Calculated properties

cubic SrCl2 by DFT (PBEsol) => calculated smallest direct gap 5.348 eV; vs observed: band gap = 7.5 eV
Sb2Se3 (space group Pnma) by HSE06 hybrid DFT (remark: doubtful: the step to a band edge, which was taken from another method's bands, may not hold here) => calculated smallest direct gap 1.278 eV; vs observed: smallest direct gap = 1.17 eV (orthorhombic, 298 K)
Bi2Te3 (bismuth telluride) (space group R-3m) by PBE+D4 (remark: doubtful: the gap is so narrow that the bands may be crossed or inverted) => calculated smallest direct gap 0.046 eV; vs observed: smallest direct gap = 0.18 eV
ordered CdS0.5Se0.5(100) surface (space group Pmn21), 6.2 Å film by DFT-LDA => calculated smallest direct gap 1.786 eV
Ga3PAs2(10-10) surface (space group P63mc), 6.8 Å film by PBE+D3 => calculated smallest direct gap 1.167 eV
orthorhombic TlI by GLLB-SC => calculated smallest direct gap 3.469 eV; vs observed: band gap = 2.8 eV
NaLaOSe (space group R3m) by HSE06@PBE => calculated smallest direct gap 2.995 eV
MoSTe (space group R3m) by HSE06 hybrid DFT => calculated smallest direct gap 1.870 eV
SnGeSb4Te8 (space group Cm), sheet, 1 layer by PBE+D3 => calculated smallest direct gap 0.389 eV
YCl3 (yttrium chloride) (space group C2/m), two-dimensional structure, 1 layer by DFT-LDA => calculated smallest direct gap 4.805 eV
YNbN2S(11-20) surface (space group P-6m2), 3.6 Å film by DFT (PBEsol) => calculated smallest direct gap 1.365 eV
CsLiCrO4 (cesium lithium chromium oxide) (space group F-43m), (110) slab, 5.8 Å film by PBE0 (remark: doubtful) => calculated smallest direct gap 5.197 eV
m-ZrO2 by PBE0@PBE => calculated smallest direct gap 6.369 eV; vs observed: smallest direct gap = 5.3 eV (monoclinic, electron energy loss spectroscopy)
beta-Y2Si2O7 (space group C2/m), (110) surface, 16.3 Å film by DFT (PBE) => calculated smallest direct gap 4.274 eV
GaSe (gallium selenide) (space group P-6m2), two-dimensional structure, 1 layer by HSE06@PBE => calculated smallest direct gap 2.938 eV; vs observed: bulk GaSe (P-6m2): smallest direct gap = 2.13 eV (10 K, quoted from Cingolani 1988)
HgS (mercury sulfide) (space group P63mc) by HSE06 hybrid DFT => calculated smallest direct gap 0.466 eV; vs observed: HgS (P3221): band gap = 2.0 eV